First-principles data

1. C₄H₄N₈ (P2₁/c, No. 14), pressure: 2 GPa: r2SCAN+D4 (remark: doubtful) m_h* (harmonic average over directions) 3.916 m_0
2. gold(III) chloride (P2₁/c, No. 14), pressure: 1.5 GPa: r2SCAN+D3(BJ) theoretical minimum vertical band gap 1.470 eV
3. NbWSe₂Te₂ (P3m1, No. 156), ε_biax = -0.5% in the (0001) plane: r2SCAN+rVV10 E_strain 0.748 meV atom⁻¹, average of the two in-plane principal stresses (tension taken as positive) -0.905 GPa
4. Sc2AlBN4 (Pm): r²SCAN m_h* (harmonic average over directions) 0.660 m_0
5. ScNbO4 (C2/c): SCAN+rVV10 relative energy vs. the P4̄m2 polymorph -108.8 meV atom⁻¹
6. Mo-Ru compound MoRu₁₂ (Im3̄, No. 204): GGA-PBEsol theoretical band-gap energy 0.00 eV
7. Fe3As (Pm-3n): MACE-MPA-0 (machine-learned potential) formation energy per atom -0.02 eV atom⁻¹
8. C₁₀H₁₆N₂Se₂ (P1̄, No. 2), pressure: 1 GPa: rVV10 m_h* (harmonic average over directions) 2.096 m_0
9. Pd-Pt-Ga compound Pd₂Pt₆Ga (Imm2, No. 44): HSE06 theoretical band-gap energy 0.00 eV
10. Ca-Cu-Ga compound CaCu₆Ga₂ (P4/mmm, No. 123): BLYP (remark: doubtful: it includes the strain energy of another functional's geometry) formation energy per atom -0.12 eV atom⁻¹
11. Lu3O (P63/mcm): SevenNet-0 (machine-learned potential) G_VRH 51.55 GPa, isotropic Young's modulus in the Voigt–Reuss–Hill (VRH) scheme 141.5 GPa, elastic tensor component C11 238.7 GPa, elastic tensor component C12 136.7 GPa, elastic tensor component C13 148.7 GPa, elastic tensor component C33 356.6 GPa
12. Cd₄SSe₂Te (Amm2, No. 38), pressure: 2 GPa: LC-ωPBE theoretical minimum vertical band gap 5.694 eV
13. AgAl₃P₂Se₂ (P4̄m2, No. 115): PET-OMat-S (machine-learned potential) V/N 23.0 Å³ per atom
14. Ti-W-Pt-Al compound TiWPt₂Al₄ (Pmm2, No. 25), ε_biax = -1% in the (001) plane: PET-MAD-S 1.6 (machine-learned potential) E_strain 2.636 meV atom⁻¹, average of the two in-plane principal stresses (tension taken as positive) -2.827 GPa
15. Li8WSe3O16 (P2): GGA-PBEsol (remark: without LO-TO splitting) highest-frequency Γ mode without LO–TO splitting 895 cm-1
16. AlInN2 (P21/m): vdW-DF-C09 (remark: doubtful: it includes the strain energy of another functional's geometry) formation energy per atom -0.04 eV atom⁻¹
17. AlB2-type titanium diboride: rVV10 V/N 8.6 Å³ per atom; vs expt.: volume = 8.55 Å³/atom (diffraction)
18. NaBiTi2O6 (R3), +2.4% biaxial strain in the (0001) plane: GGA-PBEsol theoretical minimum vertical band gap 2.750 eV; vs expt.: unstrained NaBiTi2O6 (alloy, R3c): band gap = 3.26 eV (diffuse reflectance)
19. Hf₄Si₂CN (P3̄m1, No. 164): HSE06 near-Fermi-level density of states (DOS, window half-width ≈ 0.2 eV) 0.287 states/eV per atom, G_VRH 113.9 GPa, isotropic Young's modulus in the Voigt–Reuss–Hill (VRH) scheme 282.8 GPa, elastic tensor component C11 296.4 GPa, elastic tensor component C12 103.3 GPa, elastic tensor component C13 127.9 GPa
20. CGe₁₃Si₂ (P3m1, No. 156), ε_biax = -1% in the (0001) plane: rMS-RPBEl near-Fermi-level density of states (DOS, window half-width ≈ 0.4 eV) 0.060 states/eV per atom
21. K2PdH6 (Fm-3m): r²SCAN electron effective mass m* 0.59 m_0
22. SrAl₂P₂ (strontium aluminum phosphide) (P6₃/mmc, No. 194): TM V/N 22.4 Å³ per atom
23. copper selenophosphate (I4̄2m, No. 121): r²SCAN m_h* (harmonic average over directions) 0.167 m_0, G_VRH 30.25 GPa, isotropic Young's modulus in the Voigt–Reuss–Hill (VRH) scheme 79.61 GPa, elastic tensor component C11 98.91 GPa, elastic tensor component C12 57.38 GPa
24. CaCdPH (P6₃mc, No. 186), ε_biax = -2% in the (0001) plane: r²SCAN electron effective mass m* 0.47 m_0